Computed values

| formula | symmetry | system | theory | remark | result | experiment |
|---|---|---|---|---|---|---|
| Ti$_3$TaC$_2$N$_2$ | No. 166 | (11$\bar{2}$0) facet, 7.6 Å film | HSE06 | - | work function φ 3.51 eV | - |
| Fe2CoGaC | P2/m | B substituting for C, 1 in 6 | GAM | - | density of states within about 0.4 eV of the Fermi energy 0.861 states/eV per atom; electron spin polarization in an energy window around E$_F$ -54.39 %; M$_{tot}$ per cell 30.25 μ_B; highest spin moment of any atom 2.220 μ_B | - |
| TaCo2Ni | R-3m | (0001) surface, 18.5 Å film | r2SCAN | doubtful: it includes the strain energy of another functional's geometry | surface energy σ 2.60 J/m^2 | - |
| rhombohedral lanthanum gallate | No. 167 | - | PBEsol | - | cell volume per atom 11.7 Å³/atom | volume = 11.91 Å³/atom (diffraction) |